{"formula": "Fe₃Ni₂", "sg": "C2/m, no. 12", "xc": "PET-OMat-S (machine-learned potential)", "volume [Å³/atom]": 11.4}
{"formula": "YAu₂Ge₂", "sg": "I4/mmm, no. 139", "case": "P = 6 GPa", "xc": "DFT-LDA", "volume [Å³/atom]": 18.0}
{"formula": "3R-molybdenum disulfide", "xc": "rVV10", "volume [Å³/atom]": 18.5, "experiment": "volume = 17.73 Å³/atom (diffraction)"}
{"formula": "LaHI₂", "sg": "R3m, no. 160", "xc": "rVV10", "volume [Å³/atom]": 30.2}
{"formula": "Ru₄Zr₃Ge", "sg": "Im-3m, no. 229", "xc": "rev-vdW-DF2", "volume [Å³/atom]": 16.3}
{"formula": "BaSrPBr", "sg": "R3m, no. 160", "xc": "PET-OMAD-S (machine-learned potential)", "volume [Å³/atom]": 33.4}
{"formula": "Fr₂LuInI₆", "sg": "Fm-3m, no. 225", "xc": "PET-MAD-S 1.6 (machine-learned potential)", "volume [Å³/atom]": 49.6}
{"formula": "AuCu2VSe4", "sg": "P-42m", "xc": "mBEEF", "volume [Å³/atom]": 23.2}
{"formula": "MoP₂ (molybdenum diphosphide)", "sg": "C2/m, no. 12", "case": "+3% (001) biaxial strain", "xc": "HISS", "volume [Å³/atom]": 14.7}
{"formula": "V2Co3Ni", "sg": "Cmmm", "xc": "r2SCAN meta-GGA", "volume [Å³/atom]": 10.9}
{"formula": "Y₂Co₂SiGe", "sg": "Imma, no. 74", "xc": "DFT (PBEsol)", "volume [Å³/atom]": 17.2}
{"formula": "HfNbAg", "sg": "P4/nmm, no. 129", "xc": "optB88-vdW", "volume [Å³/atom]": 19.2}
{"formula": "NiIn₄Cu₂", "sg": "I4/mmm, no. 139", "xc": "DFT (PBEsol)", "volume [Å³/atom]": 17.6}
{"formula": "Al₂AsP", "sg": "P-4m2, no. 115", "xc": "PET-OMat-S (machine-learned potential)", "volume [Å³/atom]": 22.2}
{"formula": "β-beryllium nitride", "case": "-1.2% (0001) biaxial strain", "xc": "DFT (PBEsol)", "volume [Å³/atom]": 6.6, "experiment": "unstrained Be3N2 (Ia-3): volume = 6.75 Å³/atom (diffraction)"}
{"formula": "Pd₂AgSn", "sg": "Fm-3m, no. 225", "xc": "HSE06 hybrid DFT", "volume [Å³/atom]": 16.7}
{"formula": "MgZrN₂", "sg": "R-3m, no. 166", "xc": "HSE06 hybrid DFT", "volume [Å³/atom]": 11.4}
{"formula": "GaAl3P4", "sg": "P3m1", "xc": "DFT (PBEsol)", "volume [Å³/atom]": 20.4}
{"formula": "HfMoS2Te2", "sg": "P-3m1", "xc": "r2SCAN+rVV10", "remark": "doubtful: it relaxed to a cell whose proportions differ from the given one's by over 8%", "volume [Å³/atom]": 23.0}
{"formula": "BaSb2Al2O7", "sg": "R32", "case": "+2.4% uniaxial strain along [11-20]", "xc": "PET-OMat-S (machine-learned potential)", "volume [Å³/atom]": 18.1}
{"formula": "HfSnO₄", "sg": "Cmmm, no. 65", "xc": "r2SCAN meta-GGA", "volume [Å³/atom]": 12.3}
{"formula": "CaCd₅", "sg": "P6/mmm, no. 191", "xc": "r2SCAN meta-GGA", "volume [Å³/atom]": 24.0}
{"formula": "SO2", "sg": "Aea2", "case": "at 3 GPa", "xc": "r2SCAN+D4", "volume [Å³/atom]": 14.5, "experiment": "SO2 (Aea2) at ambient pressure: volume = 18.45 Å³/atom (143 K, diffraction)"}
{"formula": "TaS (tantalum monosulfide)", "sg": "P6₃/mmc, no. 194", "xc": "BLYP", "volume [Å³/atom]": 16.3}